Computed values

At the LDA+SOC level, diamond (carbon) shows a calculated E$_{g}$^dir of 5.560 eV. In experiments on it, the smallest direct gap is 7.3 eV (diamond).
At the r²SCAN level, lutetium germanide (LuGe$_{2}$) (#65) (ε$_{biax}$ = +2% in the (100) plane) shows a maximum distance from Ge to its first-shell neighbors of 3.021 Å and a strain perpendicular to the (100) plane of -1.274 %.
At the GGA-PBEsol level, K$_{2}$MoCl$_{6}$ (potassium hexachloromolybdate(IV)) (#225) (ε$_{biax}$ = +1.5% in the (111) plane) shows an average DOS within approximately ±0.2 eV of the Fermi level of 0.558 states/eV per atom, a spin polarization ratio near the Fermi energy of 100 %, a largest on-site spin moment of 1.562 μ_B, a strain energy of 0.339 meV/atom and a mean in-plane stress (negative in compression) of 0.458 GPa.
At the MACE-MPA-0 (machine-learned potential) level, GeSi5C5Sn (Cm) (remark: without LO-TO splitting) shows a highest optical phonon frequency at Γ of 741 cm⁻¹.
According to PET-OMat-S (machine-learned potential), hafnium titanium silicide (HfTiSi$_{2}$) (#26) (ε$_{biax}$ = +3% in the (001) plane) has a strain energy of 22.66 meV/atom and a mean in-plane stress (negative in compression) of 7.349 GPa.
According to r²SCAN, gallium scandium nitride (GaSc$_{2}$N$_{3}$) (#156) has a cell volume per atom of 12.6 A^3/atom.
According to GGA-PBE, Li$_{3}$P (trilithium phosphide) (#191) has an ε$_{s}$ of 8.0.
At the AM05 level, Fe$_{2}$CoPd intermetallic (#123) shows an average DOS within approximately ±0.2 eV of the Fermi level of 0.753 states/eV per atom, a mean magnitude of the group velocity on the Fermi surface of 3.274 10⁵ m/s, a spin polarization ratio near the Fermi energy of -60.20 % and a largest on-site spin moment of 2.838 μ_B.
According to DFT-LDA, 1T-hafnium(IV) selenide (ε$_{biax}$ = +1.5% in the (0001) plane) (remark: without LO-TO splitting) has a highest optical phonon frequency at Γ of 212 cm⁻¹.
At the TPSS level, MoSiC$_{2}$ (#115) (ε$_{biax}$ = +3% in the (001) plane) shows a calculated energy band gap of 0.00 eV.
According to PET-MAD-S 1.6 (machine-learned potential), KHg2 (Imma) (-2.4% uniaxial strain along [100]) has a cell volume per atom of 31.6 A^3/atom. Experiment gives unstrained KHg2 (Imma) a volume of 30.55 Å³/atom (diffraction).
At the r2SCAN+rVV10 level, HfSSe (#12) (at 3 gigapascals) shows a lowest ω$_{opt}$(Γ) (< 0 if imaginary) of 59.67 cm⁻¹.
At the TPSS level, ThAsTe (P4/nmm) shows an average DOS within approximately ±0.2 eV of the Fermi level of 0.266 states/eV per atom.
At the r²SCAN level, IrAl3 (R-3m) (-1.6% uniaxial strain along [1-100]) shows an average DOS within approximately ±0.2 eV of the Fermi level of 0.360 states/eV per atom, a strain energy of 2.572 meV/atom and a uniaxial tensile stress (negative in compression) of -3.494 GPa.
At the GGA-PBE level, Mg$_{3}$CdHgSSe$_{4}$ (#6) (under biaxial strain of +2.4% in the (001) plane, other dimensions fixed) shows an electron effective mass of 0.10 m₀.
According to SevenNet-0 (machine-learned potential), a 2D form of aluminum vanadium sulfide (AlVS$_{4}$) has a formation energy per atom of -0.80 eV/atom.